Calculated properties

compound  symmetry  system  functional  remark  result  experiment
Mg₂Cd₄SeSTe₄  C2  -  rev-vdW-DF2  -  hole mass (harmonic mean over directions) 0.454 m_e  -
Hf₈Rh₂AgAu  I4/mmm  under biaxial strain of -2% in the (110) plane  PET-MAD-S 1.6 (machine-learned potential)  -  energy relative to the unstrained cell 6.773 meV/atom; mean in-plane stress, positive in tension -2.834 GPa  -
ordered Mg₀.₅Cd₀.₅As₂  F222  (1,1) superlattice  PBEsol  doubtful  static permittivity 17  -
ordered Ba₀.₅Sr₀.₅ZnSi₀.₅Ge₀.₅  P3m1  -  PBEsol  -  lowest optical phonon at the zone centre (negative if imaginary) 72.34 cm⁻¹; resistivity from phonons at 300 K (in the basal plane) 46.49 μΩ cm; resistivity from phonons at 300 K (along c) 268.0 μΩ cm; electron-phonon coupling constant λ 0.273; electrons' mean free path at 300 K 7.563 nm  -
PtAu3  P4/mmm  -  SCAN+rVV10  -  energy of formation 0.0 eV/atom  -
V₅Pt  Cmmm  -  HISS  -  density of states within about 0.2 eV of the Fermi level 0.486 states/eV per atom  -
ordered Ge₀.₃₇₅Si₀.₆₂₅  R3m  -  GFN1-xTB (tight binding)  -  lowest optical phonon at the zone centre (negative if imaginary) 52.35 cm⁻¹  -
BeCd₄S₂Se₃  R3m  -  PBEsol  -  bulk modulus 57 GPa  -
NaLaHfO₄  P4/nmm  in the NaLaTiO₄ lattice  GW (G0W0 from r²SCAN)  -  theoretical band gap 5.3 eV  -
SrCu₂Te₂  I4/mmm  -  HSE06  -  theoretical smallest direct gap 1.249 eV  -
NbMo₄  P1̄  -  BEEF-vdW  -  density of states within about 0.4 eV of the Fermi level 0.558 states/eV per atom  -
YZr₃  P6₃/mmc  -  optB88-vdW  -  volume 25 Å³/atom  -
ordered In₀.₂₅Al₀.₅Ga₀.₂₅As₀.₅Sb₀.₅  Pm  -  HSE06  -  energy of formation -0.4 eV/atom  -
ordered GaAlSTe₀.₅Se₁.₅  P1  -  PBEsol  -  mean electron mass 0.23 m_e  -
Sr₄BiTe₂Br  I4/mmm  -  PBEsol  doubtful  mean electron mass 0.34 m_e  -
zinc aluminate spinel  Fd3̄m  biaxially strained by -3% in the (110) plane, cell otherwise fixed  MS-PBEl  -  energy relative to the unstrained cell 28.16 meV/atom; mean in-plane stress, positive in tension -15.71 GPa  -
GePbSi2C3Sn  Cm  -  HSE06  doubtful  theoretical smallest direct gap 0.747 eV  -
LiZrIrSn  F-43m  -  MS2  -  energy of formation -0.8 eV/atom  -
rock salt boron phosphide  -  -  LDA  -  energy of formation 0.6 eV/atom  BP (F-43m): formation enthalpy -115.5 kJ/mol, or -0.5984 eV/atom (298 K, fluorine combustion calorimetry)
HgB₂C₈N₈  P3̄m1  under biaxial strain of -1.5% in the (0001) plane  r²SCAN+D3(BJ)  without LO-TO splitting  top optical phonon 2344 cm-1  -
BeCdSe₂  P4̄m2  -  PBEsol  -  volume 22 Å³/atom  -
TiSiN₂O  Cc  -  HSE06  -  theoretical smallest direct gap 3.768 eV  -
Ti3Mo2Co  P4/mmm  -  PET-OMat-S (machine-learned potential)  -  elastic constant C44 22.47 GPa; Poisson's ratio (Hill average) 0.412; longitudinal speed of sound in a polycrystal 5.344 km/s; transverse speed of sound in a polycrystal 2.066 km/s; elastic Debye temperature 283.2 K  -
Sr3CaRh6Mg2  R3m  -  PBEsol  -  volume 19 Å³/atom  -